Simulation summary

According to DFT (r2SCAN), O3ScY (space group P63/mmc, #194) has a calculated smallest direct gap of 3.735 eV.
At the r²SCAN0 level, Cd4SbAsBr2 (space group I-4) (on the lattice of Cd4SbAsI2) shows a calculated smallest direct gap of 2.109 eV.
At the hybrid DFT (HSE06) level, Ag2BaS2 (space group I41/amd, #141) shows a calculated smallest direct gap of 3.170 eV.
At the hybrid DFT (HSE06) level, HgNa2S2 (space group I4/mmm, #139) shows a calculated smallest direct gap of 2.852 eV.
At the B3LYP level, BaN8OSi6 (space group Imm2, #44) (at 6 gigapascals) shows a calculated smallest direct gap of 6.222 eV.
According to HISS, wolframite InO4Ta ([010] axis strained uniaxially by -1%) has a calculated smallest direct gap of 6.369 eV.
At the hybrid DFT (HSE06) level, HfO3Pb (space group R3m, #160) (under biaxial strain of -0.75% in the (0001) plane) shows a calculated smallest direct gap of 4.157 eV, an energy relative to the unstrained cell of 1.713 meV/atom and a mean in-plane stress, positive in tension of -2.337 GPa. Experimentally, unstrained HfO3Pb (perovskite, Pbam) has a band gap of 3.4 eV (optical measurement).
According to hybrid DFT (HSE06), GaS6Sb2Sc (space group Pm, #6) has a calculated smallest direct gap of 1.608 eV.
According to HISS, InSbSe3 (space group Cmc21) has a calculated smallest direct gap of 1.535 eV. Measurements on InSbSe3 (Pnma) find a band gap of 0.92 eV (optical measurement).
At the DFT (PBEsol) level, Rb2AgInF6 (space group Fm-3m) shows a calculated smallest direct gap of 1.605 eV.
At the hybrid DFT (HSE06) level, RbScTe2 (space group R-3m, #166) ([1-100] axis strained uniaxially by -0.5%) shows a calculated smallest direct gap of 2.245 eV.
At the hybrid DFT (HSE06) level, chalcopyrite BCuSe2 (under biaxial strain of +0.5% in the (001) plane) shows a calculated smallest direct gap of 2.384 eV.
According to LC-ωPBE, Al4SiC4 (space group P63mc) (+0.75% uniaxial strain along [11-20]) has a calculated smallest direct gap of 7.558 eV. As measured, unstrained Al4SiC4 (hexagonal wurtzite-type Al4SiC4, P63mc) has a smallest direct gap of 3.2 eV (phase modulated spectroscopic ellipsometry).
At the MS0 level, AsClMg2 (space group P4/mmm, #123) (remark: doubtful: the gap is so narrow that the bands may be crossed or inverted) shows a calculated smallest direct gap of 0.508 eV.
At the r²SCAN0+SOC level, As4Ga7PSb2 (space group R3m, #160) shows a calculated smallest direct gap of 1.012 eV.
According to HSE06+D3, CO (space group Pnma, #62) has a calculated smallest direct gap of 7.699 eV.
According to PBE0+SOC, Sc2Se3 (space group Pnma, #62) has a calculated smallest direct gap of 1.496 eV. Measurements on Sc2Se3 (Fddd) find a band gap of 2.13 eV.
At the SOGGA11-X level, Cd3S2Te2Zn (space group Pmm2, #25) shows a calculated smallest direct gap of 3.127 eV.
At the hybrid DFT (HSE06) level, HgBe4S5 (space group I-4m2) (-2% uniaxial strain along [110]) shows a calculated smallest direct gap of 3.035 eV.
According to B1WC, monoclinic Mo2O8Zr (space group C2/c, #15) ([010] axis strained uniaxially by -0.8%) has a calculated smallest direct gap of 4.371 eV.
According to evGW0@r²SCAN, Ga2Al3N5 (space group R3m) (-3.6% biaxial strain in the (0001) plane) has a calculated smallest direct gap of 4.795 eV. Measurements on Al0.6Ga0.4N (alloy, wurtzite, P63mc) find a band gap of 4.72 eV (film, 295 K, optical transmission).
According to DFT (r2SCAN), Al2Te3 (space group Imm2, #44) has a calculated smallest direct gap of 1.428 eV. When Al2Te3 (hexagonal, P63mc) is measured, the band gap is 2.2 eV.
According to vdW-DF3-opt2, HgAlSBr (space group P3m1) has a calculated smallest direct gap of 2.130 eV.
According to GW (G0W0@HSE06), SrFI (space group P4/nmm) has a calculated smallest direct gap of 6.983 eV.